HSE06 predicts that cubic perovskite PbTiO₃ has a theoretical minimum direct band gap of 2.731 eV.

PBEsol predicts that BaSrMn2O6 [P-6m2] (spins alternating (0001) planes) has a theoretical minimum direct band gap of 1.805 eV.

LAK predicts that monoclinic CdSn₅O₆ [Cm, #8] has a theoretical minimum direct band gap of 1.657 eV.

HSE06@PBE gives monoclinic Li₆Hf₂O₇ [C2/c, #15] (+3% (001) biaxial strain) a theoretical minimum direct band gap of 5.835 eV.

LDA gives double perovskite Ba₂LiReO₆ a theoretical minimum direct band gap of 1.854 eV.

PBE0 predicts that rhombohedral Ge₂Bi₂Te₅ [R3m, #160] (+2.25% biaxial (0001) strain at constant perpendicular cell length) (remark: doubtful: the step to a band edge, which was taken from another method's bands, may not hold here) has a theoretical minimum direct band gap of 0.794 eV.

B3LYP gives rhombohedral In₃Ga₂P₃As₂ [R3m, #160] (at a pressure of 4 GPa) a theoretical minimum direct band gap of 1.376 eV.

PBEsol0 predicts that trigonal Al₂NP [P3m1, #156] has a theoretical minimum direct band gap of 0.763 eV.

WC gives KBMo2O8 [P-3m1] (at 1.5 GPa) a theoretical minimum direct band gap of 3.297 eV.

PBEsol predicts that monoclinic Y₂ScInN₄ [C2/m, #12] (uniaxial ε_[001] = +2.4%, ε⊥ = 0) has a theoretical minimum direct band gap of 1.442 eV.

r2SCAN predicts that tetragonal HfZrSi₂O₈ [I4̄m2, #119] has a theoretical minimum direct band gap of 5.755 eV.

PBE gives trigonal Hf₂TiO₆ [P3̄m1, #164] a theoretical minimum direct band gap of 2.037 eV.

Experimentally, Mg0.25Zn0.75S (alloy, P63mc) has a band gap of 3.95 eV (film, 300 K, optical transmission). LDA (VWN) predicts that trigonal ordered Mg₀.₂₅Zn₀.₇₅S [P3m1, #156] (-1.2% [0001] uniaxial strain) has a theoretical minimum direct band gap of 2.193 eV.

r²SCAN+D3(BJ)-ATM predicts that hexagonal Al₄B₄N₄As₃P [P6̄m2, #187] (+3% (0001) biaxial strain) has a theoretical minimum direct band gap of 0.617 eV.

Measurements on In0.75Ga0.25P (P63mc) find a band gap of 1.6 eV (nanostructure, 10 K, photoluminescence assigned to band-to-band emission). PBE predicts that monoclinic ordered In₀.₇₅Ga₀.₂₅P [Cm, #8] (-1.5% (001) biaxial strain) has a theoretical minimum direct band gap of 0.525 eV.

HSE06@PBE predicts that tetragonal KLaSn₂O₆ [P4/mmm, #123] has a theoretical minimum direct band gap of 4.067 eV.

PBE gives YAlN2 [I41/amd] a theoretical minimum direct band gap of 1.175 eV.

HSE06 predicts that monoclinic Hf₃GeO₈ [P2/m, #10] has a theoretical minimum direct band gap of 4.090 eV.

As measured, unstrained TiO2 (anatase, I41/amd) has a smallest direct gap of 3.5 eV. PBE predicts that anatase TiO₂ [I4₁/amd, #141] ([110], [001] shear strain component = +1.5%) has a theoretical minimum direct band gap of 2.489 eV.

Experimentally, ZrO2 (tetragonal, P42/nmc) has a smallest direct gap of 5.87 eV (film, nanostructure, 5 nm layers in Al2O3 nanolaminate, Al2O3 absorption subtracted, optical transmission and reflection). HSE06@PBE gives tetragonal ZrO₂ [P4₂/nmc, #137] (-0.75% [110] uniaxial strain) a theoretical minimum direct band gap of 6.175 eV.

MS2 gives cubic PbZrO3 [Pm-3m] a theoretical minimum direct band gap of 2.429 eV.

B3LYP predicts that cubic perovskite CsPbI₃ (at a pressure of 4 GPa) has a theoretical minimum direct band gap of 1.765 eV.

MS2 gives hexagonal LaH₂F [P6/mmm, #191] (uniaxial ε_[112̄0] = +2%, ε⊥ = 0) a theoretical minimum direct band gap of 2.835 eV.

In experiments on unstrained RuSi (P213), the band gap is 0.31 eV (activated resistivity). HSE06 gives FeSi-type RuSi [P213] (-1.5% biaxial strain in the (001) plane) (remark: doubtful: the step to a band edge, which was taken from another method's bands, may not hold here) a theoretical minimum direct band gap of 0.832 eV.